DFT results

* hexagonal P1 Rb1 Zn1 [P-6m2, hexagonal]: MACE-MPA-0 (machine-learned potential) bulk modulus B_0 36 GPa
* tetragonal In1 Nb2 Ru3 [P4/mmm, tetragonal]: PET-OMAD-S (machine-learned potential) bulk modulus B_0 204 GPa
* tetragonal Cu4 Ni1 [I4/m, tetragonal]: PET-OMat-S (machine-learned potential) bulk modulus B_0 156 GPa
* rhombohedral Bi1 F6 Mo1 [R-3, rhombohedral]: PBEsol bulk modulus B_0 9 GPa
* Sc3Hf2N4 [C2/m]: PET-OMAD-S (machine-learned potential) bulk modulus B_0 181 GPa
* cubic Ba2 Ni1 O6 Sb1 [Fm-3m, cubic]: PET-OMAD-S (machine-learned potential) bulk modulus B_0 143 GPa
* orthorhombic Pt1 Se1 Sn1 [Pca21, orthorhombic]: PET-OMat-S (machine-learned potential) bulk modulus B_0 104 GPa
* tetragonal Mn1 Nb2 Pd1 [P4/mmm, tetragonal]: PBEsol bulk modulus B_0 213 GPa
* Sn5GeSi5C [Cm]: PET-OMat-S (machine-learned potential) bulk modulus B_0 60 GPa
* tetragonal Ga2 Ni1 V1 [P4/mmm, tetragonal]: PBEsol bulk modulus B_0 173 GPa
* trigonal Co2 Ni1 Si4 Ti2 [P-3m1, trigonal]: PBEsol bulk modulus B_0 172 GPa
* hexagonal Ca2 Cu3 Ga1 [P63/mmc, hexagonal]: PET-MAD-S 1.6 (machine-learned potential) bulk modulus B_0 62 GPa
* tetragonal ordered BeSe0.5Te0.5 [I-42d, tetragonal]: PBEsol bulk modulus B_0 69 GPa
* Nb2BAs [P63/mmc]: SevenNet-0 (machine-learned potential) bulk modulus B_0 193 GPa
* tetragonal B1 Bi2 Sc4 [I4/mmm, tetragonal]: SevenNet-l3i5 (machine-learned potential) bulk modulus B_0 61 GPa
* tetragonal Co2 Ti3 [P4/mmm, tetragonal]: PBEsol bulk modulus B_0 159 GPa
* rhombohedral Cu3 Pt3 Ti2 [R32, rhombohedral]: PBEsol bulk modulus B_0 185 GPa
* Ca6ZnAl [I4/mmm]: PBEsol bulk modulus B_0 25 GPa
* monoclinic ordered MgGeP1.5Sb0.5 [C2, monoclinic]: PBEsol bulk modulus B_0 60 GPa
* InAlBi2 [I-42d]: PBEsol bulk modulus B_0 39 GPa
* orthorhombic Pt1 Ta1 [Pmma, orthorhombic]: PBEsol bulk modulus B_0 271 GPa
* Cs2SrSn2S4 [C2/m]: PBEsol bulk modulus B_0 24 GPa
* hexagonal ordered Ta0.5Nb0.5N [P-6m2, hexagonal]: MACE-MPA-0 (machine-learned potential) bulk modulus B_0 404 GPa
* cubic Mg1 Se1 [I-43m, cubic]: PBEsol bulk modulus B_0 35 GPa; vs lab value: Mg1 Se1 (Fm-3m): bulk modulus 62.8 GPa (powder, energy-dispersive X-ray diffraction under pressure)